Sr2PrCr3O8 in P4/mmm / PBE+U / atomic volume 13.2 A^3/atom
Zr3CN2 in C2/m / optB88-vdW / atomic volume 12.6 A^3/atom
Li2Fe3NbO8 in R-3m / DFT (PBE) (remark: not the ground state) / atomic volume 11.1 A^3/atom
NaLiTaNbO6 in R3 / PET-OMAD-S+D3(BJ) (machine-learned potential) / atomic volume 11.1 A^3/atom
GeSi3O8 in Cmmm, -3% biaxial strain in the (010) plane / DFT (PBE) / atomic volume 8.0 A^3/atom
GaTiTaO6 in P42nm, at 5 GPa / MACE-MPA-0 (machine-learned potential) / atomic volume 10.8 A^3/atom
beta-SnSe in Cmcm / rVV10 / atomic volume 28.2 A^3/atom [experimental value: SnSe (Fm-3m): volume = 27.27 Å³/atom (diffraction)]
VPt2Si3 in Pmc21 / DFT (PBEsol) / atomic volume 14.1 A^3/atom
YScTa2O8 in P2 / DFT (PBEsol) / atomic volume 12.1 A^3/atom
WN in P63/mmc / DFT (PBE) / atomic volume 10.2 A^3/atom [experimental value: WN (P-6m2): volume = 10.23 Å³/atom (diffraction)]
K2PtC2 in P-3m1, -1% biaxial strain in the (0001) plane / DFT (PBEsol) / atomic volume 23.0 A^3/atom
Mg2SeS in P-4m2 / PET-MAD-S 1.6+D3(BJ) (machine-learned potential) / atomic volume 24.1 A^3/atom
ZrO2 in P42/nmc, at 2 GPa / DFT (PBEsol) / atomic volume 11.0 A^3/atom [experimental value: ZrO2 (P42/nmc) at ambient pressure: volume = 11.16 Å³/atom (diffraction)]
Na2SeO in P-6m2, at 10 GPa / PET-MAD-S 1.6 (machine-learned potential) / atomic volume 15.2 A^3/atom
SnSi6Ge7 in R3m, +2% uniaxial strain along [0001] / PET-MAD-S 1.6 (machine-learned potential) / atomic volume 22.6 A^3/atom
CoNi2Si6 in Immm, -3% uniaxial strain along [100] / MACE-MPA-0 (machine-learned potential) / atomic volume 13.1 A^3/atom